cubic HfAg$_{5}$ in F$\bar{4}$3m, P = 10 GPa | PW91 | electronic DOS in a window of about ±0.2 eV centered on the Fermi energy: 0.596 states/eV per atom
cubic MgIn$_{2}$N$_{2}$F$_{2}$ in F$\bar{4}$3m | SevenNet-0 (machine-learned potential) | longitudinal sound velocity v$_{l}$ (polycrystalline): 4.685 km s⁻¹ | aggregate shear-wave velocity V$_{S}$: 2.189 km s⁻¹ | Debye temperature Θ$_{D}$ from the average sound velocity: 297.5 K
tetragonal ordered Ge$_{0.125}$Si$_{0.875}$ in P$\bar{4}$m2, -3% (001) biaxial strain, out-of-plane dimension fixed | GW (G0W0@PBE) | calculated E$_{g}$ (direct): 1.165 eV
monoclinic InVTe$_{4}$ in P2/m, +2.25% (001) biaxial strain, out-of-plane dimension fixed | LDA | electronic DOS in a window of about ±0.2 eV centered on the Fermi energy: 0.799 states/eV per atom | spin polarization near the Fermi level: 2.42 % | maximum local spin moment: 0.281 μ_B
monoclinic YScTi$_{2}$O$_{7}$ in C2, uniaxially strained by +2% along [100], zero transverse strain | SevenNet-l3i5 (machine-learned potential) | strain energy: 3.523 meV/atom | axial stress under uniaxial loading (tensile positive): 3.844 GPa
hcp silver in P6$_{3}$/mmc, initially HCP | MACE-MPA-0 (machine-learned potential) | volume: 18.0 A^3/atom [measured: volume 17.81 Å³/atom (diffraction)]
trigonal ordered WSe$_{0.5}$Te$_{1.5}$ in P$\bar{3}$m1, P$\bar{3}$m1 ordering, 5% unlike pairs | r2SCAN+rVV10 | volume: 24.4 A^3/atom
tetragonal AgAlTi$_{2}$O$_{6}$ in P4/mmm | PBE | volume: 11.3 A^3/atom
tetragonal NaScTe$_{2}$ in I4/mcm | PBEsol | volume: 29.8 A^3/atom
monoclinic Pb$_{6}$SSe$_{2}$Te$_{3}$ in C2/m | LDA (remark: doubtful) | orientationally averaged effective hole mass (harmonic average): 0.095 mₑ
zinc-blende gallium phosphide in F$\bar{4}$3m | vdW-DF-cx (remark: without LO-TO splitting) | highest optical phonon frequency at Γ: 352 1/cm [measured: highest zone-centre phonon 364.2 cm⁻¹ (far-infrared ellipsometry)]
trigonal GaAlNAs in P3m1 | PBEsol | electronic DOS in a window of about ±0.2 eV centered on the Fermi energy: 0.104 states/eV per atom
tetragonal Sr$_{2}$ZrSnO$_{6}$ in P4/mmm, P = 3 GPa | PBE0@PBE | calculated VBM–CBM gap: 4.96 eV
trigonal Ti$_{3}$Se$_{2}$Te$_{4}$ in P3m1, uniaxially strained by +4.5% along [11$\bar{2}$0], zero transverse strain | vdW-DF | electronic DOS in a window of about ±0.2 eV centered on the Fermi energy: 0.388 states/eV per atom
monoclinic Mg$_{3}$CdZn$_{2}$O$_{6}$ in Cm, +2% equibiaxial strain in (001) | SevenNet-0 (machine-learned potential) | strain energy: 4.663 meV/atom | half-trace of the in-plane stress tensor (compression negative): 2.853 GPa
TiSnO4 in Cmmm | PBE | D$_{calc}$: 5.503 g/cm^3 | average nearest-neighbor distance: 2.001 angstrom | lattice constant a: 6.695 angstrom | b: 6.719 angstrom | lattice constant c: 3.093 angstrom | ⟨d$_{NN}$⟩ (Ti site, 6-fold coordination): 1.989 angstrom
Nb2CSn MAX phase in P63/mmc | PBEsol | volume: 15.5 A^3/atom
hcp rhodium in P6$_{3}$/mmc, +2.4% uniaxial deformation along [11$\bar{2}$0] | GFN1-xTB (tight binding) | volume: 14.5 A^3/atom [measured: unstrained Rh (Fm-3m): volume 13.75 Å³/atom (diffraction)]
Ta2VAl9 in Fmmm | PBEsol | formation enthalpy: -0.29 eV atom⁻¹
cubic perovskite CaNbO$_{3}$ | PBEsol (remark: without LO-TO splitting) | highest optical phonon frequency at Γ: 663 1/cm
HfSnO4 in Cmmm, +3% uniaxial strain along [100] | PBE | volume: 13.0 A^3/atom
orthorhombic W$_{2}$MoO$_{9}$ in Cmmm, +2.4% equibiaxial strain in (001) | PBEsol | calculated VBM–CBM gap: 0.22 eV
hexagonal Ta$_{3}$Co$_{3}$Ge$_{2}$Si in P$\bar{6}$ | revPBE | DOS at the Fermi level: 0.708 states/eV per atom
orthorhombic CaGd$_{2}$Se$_{4}$ in Pnma | PBE+U | maximum local spin moment: 6.870 μ_B
tetragonal SbAlP$_{2}$ in P$\bar{4}$m2 | PBEsol | electronic DOS in a window of about ±0.2 eV centered on the Fermi energy: 0.375 states/eV per atom | average v$_{F}$: 5.163 10⁵ m/s
monoclinic GeSi$_{2}$N$_{4}$ in P2$_{1}$/m | PBEsol | calculated E$_{g}$ (direct): 3.749 eV
cubic Cu$_{6}$FeGeS$_{8}$ in F$\bar{4}$3m, -0.8% equibiaxial strain in (001) | PBEsol | magnetic moment: 0.15 μB per atom
rhombohedral ordered Zn$_{0.5}$Hg$_{0.5}$Te in R3m, +2% equibiaxial strain in (0001) | LDA | strain energy: 6.547 meV/atom | half-trace of the in-plane stress tensor (compression negative): 1.679 GPa
tetragonal HfTiCoSi$_{2}$ in I$\bar{4}$m2 | SCAN (remark: doubtful: it includes the strain energy of another functional's geometry) | formation enthalpy: -0.52 eV atom⁻¹
CsCl-type nickel monoaluminide | LDA | lattice constant a: 2.837 angstrom | D$_{calc}$: 6.229 g/cm^3 | average nearest-neighbor distance: 2.457 angstrom [measured: a = 2.88 Å, density 5.9 g/cm³ (B2, approximate)]
L10 MnGa, ferromagnetic (001) sheets with alternating magnetization | PBEsol | magnetic moment: 0.00 μB per atom
tetragonal Hf$_{2}$TiNb$_{2}$N$_{5}$ in I4mm | PET-OMAD-S (machine-learned potential) | bulk elastic modulus: 274 GPa